Calculated properties

Zr2NbPt (space group P4/mmm); r2SCAN; energy width ΔE of the hyperbolic window: 0.00 eV; mean interband ε″ (800–2500 nm): 54
monoclinic Cl8 K2 Sn1 Ti1 (space group No. 10); r2SCAN+rVV10; distance to the convex hull: 104 meV/atom; cohesive energy per atom: 3.54 eV atom⁻¹; crystallographic density D_x: 2.53 g/cc; SOC-corrected formation energy: -1.812 eV atom⁻¹
tetragonal Au5 Cu1 Si1 (space group No. 123); r2SCAN; Fermi-level DOS projected onto Cu 3d orbitals (per eV per Cu atom): 0.081; Fermi-level DOS projected onto Au 5d orbitals (per eV per Au atom): 0.096; Fermi-level DOS projected onto Si 3p orbitals (per eV per Si atom): 0.37
monoclinic F6 Hf1 V1 (space group No. 12); r2SCAN+U; cell volume per atom: 16.5 Å³/atom [experimental value: F6 Hf1 V1 (Fm-3m): volume = 16.25 Å³/atom (diffraction)]
monoclinic Rb₂Cu(SO₄)₂·6H₂O (space group No. 14); r2SCAN; single-crystal elastic constant C11: 43.0 GPa; single-crystal elastic constant C12: 19.2 GPa; single-crystal elastic constant C13: 25.7 GPa; single-crystal elastic constant C22: 42.0 GPa; single-crystal elastic constant C23: 16.0 GPa; single-crystal elastic constant C33: 39.5 GPa
cubic In1 Pt1 Ta6 (space group No. 200); r2SCAN (remark: metallic, and in good metals electrons carry most of the heat); B/G: 2.38; v_l: 4.49 km s⁻¹; transverse speed of sound: 2.33 km s⁻¹; average sound velocity: 2.60 km s⁻¹; Θ_D: 297 K; minimum lattice contribution to the thermal conductivity: 0.74 W m⁻¹ K⁻¹
Rh2AuSi4 (space group R-3m); r2SCAN; G: 32.7 GPa; modulus of elasticity: 91.8 GPa; Poisson coefficient: 0.40; crystallographic density D_x: 7.80 g/cc; bulk modulus under hydrostatic loading: 158 GPa; A_U: 3.3
monoclinic Co1 Sb1 Te1 (space group No. 10); r2SCAN; closest Co–Te contact distance: 2.50 Å; closest Co–Sb contact distance: 2.56 Å
monoclinic I3 Os1 Pr3 (space group No. 11); r2SCAN+rVV10; number of electrons in occupied 5d states per Pr atom: 2.1; normalized first moment of the occupied Pr 5d projected density of states about the VBM: -2.53 eV; number of electrons in occupied 5d states per Os atom: 7.2; normalized first moment of the occupied Os 5d projected density of states about the VBM: -1.84 eV; number of electrons in occupied 5p states per I atom: 5.3; normalized first moment of the occupied I 5p projected density of states about the VBM: -4.30 eV
orthorhombic Al2 Pd5 Zn1 (space group No. 55); r2SCAN; interband contribution to ε_2 at 0.5 eV: 34; interband contribution to ε_2 at 0.75 eV: 47; interband contribution to ε_2 at 1 eV: 54; interband contribution to ε_2 at 1.25 eV: 44; interband contribution to ε_2 at 1.5 eV: 35; interband contribution to ε_2 at 2 eV: 21
monoclinic Cu1 Mg1 Mn3 O8 (space group No. 8); r2SCAN+U; heat of formation: -1.83 eV atom⁻¹
orthorhombic Co3 Ni1 Y4 (space group No. 25); r2SCAN; mean atoms-in-molecules (AIM) basin volume for Y: 17.5 Å³; mean atoms-in-molecules (AIM) basin volume for Co: 23.9 Å³; mean atoms-in-molecules (AIM) basin volume for Ni: 24.0 Å³
monoclinic Ba1 O8 P2 Ta1 (space group No. 12); r2SCAN; zz component of the Ba electric-field-gradient tensor in its principal axis system: -10.5 ×10²¹ V/m²; asymmetry parameter η of the Ba EFG tensor: 0.08; absolute value of eQV_zz/h at the barium nucleus: 60.0 MHz; highest NQR transition frequency for Ba: 30.0 MHz; zz component of the Ta electric-field-gradient tensor in its principal axis system: -19.0 ×10²¹ V/m²; asymmetry parameter η of the Ta EFG tensor: 0.10
ZrPtCuZn (space group F-43m); r2SCAN; density of states at the Fermi level: 0.59 per eV per atom
CsTlWCl6 (space group P312); r2SCAN+U+rVV10; number of electrons in occupied 5p states per Cs atom: 6.0; normalized first moment of the occupied Cs 5p projected density of states about the VBM: -7.37 eV; number of electrons in occupied 6s states per Tl atom: 2.0; normalized first moment of the occupied Tl 6s projected density of states about the VBM: -3.61 eV; number of electrons in occupied 6p states per Tl atom: 0.7; number of electrons in occupied 5d states per W atom: 4.2
orthorhombic N4 Ti2 Zr1 (space group No. 63); r2SCAN; interband contribution to ε_2 at 3 eV: 15; interband contribution to ε_2 at 5 eV: 9.1
orthorhombic Mn1 O5 Sr2 Ti1 (space group No. 46); HSE06; calculated minimum vertical gap between the valence and conduction bands: 1.98 eV
monoclinic Cs3 F7 Pu1 (space group No. 8); r2SCAN; m_e* (DOS): 24 mₑ; effective conduction band density of states (300 K): 2.9e+21 cm⁻³; energy difference from the first conduction band to the next with the same spin: 0.19 eV; absolute energy difference between the majority- and minority-spin conduction band edges: 0.91 eV; effective hole mass for density of states calculations: 18 mₑ; effective valence band density of states (300 K): 1.9e+21 cm⁻³
orthorhombic Bi1 Mn1 S5 Sr2 (space group No. 36); r2SCAN; normalized first moment of the occupied S 3p projected density of states about the VBM: -2.28 eV
monoclinic O6 Sr2 Ta1 Tl1 (space group No. 14); HSE06; calculated electronic band gap: 3.76 eV
orthorhombic Ge1 Ni1 Te1 (space group No. 31); r2SCAN; avg. Bader charge (Ni): -0.13 e; avg. Bader charge (Ge): 0.26 e; avg. Bader charge (Te): -0.13 e
orthorhombic Cd1 Cl4 Na2 (space group No. 55); r2SCAN; number of electrons in occupied 4d states per Cd atom: 10; normalized first moment of the occupied Cd 4d projected density of states about the VBM: -6.31 eV; number of electrons in occupied 3p states per Cl atom: 5.7; normalized first moment of the occupied Cl 3p projected density of states about the VBM: -1.20 eV
Ti10Ga3Sb3 (space group P-62m); r2SCAN; energy width ΔE of the hyperbolic window: 0.00 eV; mean interband ε″ (800–2500 nm): 34
monoclinic In1 O4 Ru1 (space group No. 13); r2SCAN; m_e* (DOS): 7.3 mₑ; effective conduction band density of states (300 K): 5e+20 cm⁻³; energy difference from the first conduction band to the next with the same spin: 0.11 eV; valence-band hole effective mass: 3.4 mₑ; effective hole mass for density of states calculations: 3.8 mₑ; effective valence band density of states (300 K): 1.8e+20 cm⁻³